First-principles data

ordered ScIn$_{0.5}$Al$_{0.5}$ (No. 123)
functional: G0W0 from r2SCAN
τ$_e$ at 2 eV (G₀W₀): 4.2 fs
G0W0 electron inelastic scattering length at 2 eV: 1.4 nm
G0W0 electron inelastic scattering length at 5 eV: 0.51 nm
G0W0 hole lifetime at 2 eV: 4.4 fs
hole λ$_{inel}$ (2 eV, G₀W₀): 2.4 nm

RaCaCu$_2$O$_4$ (No. 123), temperature: 300, grain: 50, mass of: Ca, mass: 87.6
functional: Boltzmann equation in r2SCAN+U, with Ca's mass set to 87.6
r2SCAN+U BTE mode-averaged phonon linewidth normalized by frequency at 300 K with mass substitution on one element: 3.49 %
interband tunnelling share of the lattice thermal conductivity at 300 K (Boltzmann equation, r²SCAN+U, modified mass for one element): 6.49 %
4ph share of the total scattering rate of heat-carrying phonons at 300 K (r2SCAN+U phonon BTE, mass substitution on one element): 7.6 %
phonon mean free path at 50% cumulative lattice thermal conductivity at 300 K (BTE, r2SCAN+U, one element's mass changed): 7.6 nm

α-Mg$_3$Bi$_2$
functional: Meep, on r2SCAN with the gap of HSE06
wire-grid PER at 193 nm: 8.0 dB
optical transmission through the wire-grid polarizer (WGP) at 193 nm: 27 %

MgCrO$_4$ (No. 12)
functional: GW (G0W0 from r2SCAN)
computed E$_g$: 5.1 eV

CaCu5-type YNi$_5$, (0001) facet
functional: r2SCAN
γ$_{surf}$: 2.2 J/m^2

MgZn4S5 (I-4)
functional: r2SCAN+rVV10
incompressibility: 77 GPa

Y3CoO6 (Cmc21)
functional: HSE06, on the structure from r2SCAN
clamped-ion dielectric permittivity ε(∞): 4.08

Zr6FeBi2 (P-62m)
functional: r2SCAN
computed E$_g$: 0.0 eV

Zr5Ga2C3 (R-3m)
functional: r2SCAN
cell volume per atom: 16 Å³ per atom

ZrNbSb (No. 139)
functional: r2SCAN
density ρ: 7.99 g/cc
signed distance to the hull of all other phases (positive above): -10 meV per atom
crystal binding energy relative to isolated atoms: 5.52 eV/atom
D(E$_F$): 0.58 per eV per atom

ZrSnO$_3$ (No. 148)
functional: strained cells' levels (r2SCAN, without spin-orbit coupling)
deformation potential constant for holes: 2.6 eV

NaAsS$_2$ (No. 14)
functional: r2SCAN+rVV10
cell volume per atom: 23 Å³ per atom
experimental value: volume = 23.13 Å³/atom (diffraction)

Sm$_2$TlH$_2$ (No. 139)
functional: r2SCAN
spectral width of the hyperbolic region: 0.00 eV
CIELAB chroma: 4
CIE 1976 lightness (L*): 76.1
color coordinate a*: -2
b* component in CIE L*a*b* color space: -3
minimum plasma energy over polarizations: 2.32 eV

double perovskite La$_2$MgPtO$_6$, temperature: 900, carriers: electrons, doping: 19
functional: r2SCAN
best-to-worst-axis S²σ ratio at 900 K from AMSET, at the electron concentration that maximizes the best-axis S²σ: 1.7
peak n-type ZT at 900 K with an assumed lattice thermal conductivity: 0.18
conduction-band deformation potential: 4.3 eV
electronic dielectric constant supplied to AMSET: 5.0
static dielectric constant used in AMSET: 18.9
effective polar optical phonon energy: 50 meV

GdFeO3-type BiRhO$_3$
functional: r2SCAN's bands fitted to HSE06's (with spin-orbit coupling)
E$_g$ used (HSE06+SOC): 1.65 eV

Zr5AlPb3 (P63/mcm)
functional: the Boltzmann equation for a metal (r2SCAN, scaled by Ziman's formula, with PBEsol's spin-orbit correction)
r2SCAN Ziman electron-phonon resistivity at 77 K, SOC-corrected where applicable: 15.38 μΩ·cm

Y$_2$BiO$_2$ (No. 139)
functional: r2SCAN+rVV10
computed E$_g$: 0.0 eV
experimental value: band gap = 0 eV (a metal, no gap)

CuBC4N4 (P-43m)
functional: optB86b-vdW
ΔE$_f$: 0.2 eV/atom

Sn$_3$WO$_6$ (No. 1)
functional: DD-r2SCANH with spin-orbit coupling
difference between the lowest direct and fundamental band gaps (E$_{dir}$ − E$_g$) in DD-r2SCANH: 0.18 eV

Mg$_3$MoO$_6$ (No. 146)
functional: r2SCAN, of the electrons alone, at long wavelengths
n$_{max}$ − n$_{min}$: 0.023
refr. index: 2.066

Cd$_2$ZnSe$_2$S (No. 44)
functional: at 0 K, r2SCAN
largest component of the clamped Pockels tensor: 4.01 pm/V
maximum clamped electro-optic figure of merit n³r/ε (ε along the field): 6.43 pm/V
maximum clamped electro-optic figure of merit n³r: 62.8 pm/V

ordered Mg$_{0.5}$Hg$_{0.5}$S (No. 115)
functional: r2SCAN+rVV10
largest eigenvalue of κ$_{lat}$ (r2SCAN, phonon BTE, T = 300 K): 2.77 W/mK
gain in phonon thermal conductivity at 300 K on removing isotope scattering (r2SCAN with a dispersion correction): 1.3 %

Ba2Pd2Sn (Immm)
functional: r2SCAN+rVV10
net magnetic moment μ: 0.0 Bohr magnetons per atom

ordered Mg$_{0.25}$Cd$_{0.25}$Zn$_{0.5}$O (No. 121), (114) facet
functional: r2SCAN
γ$_{surf}$: 1.4 J/m^2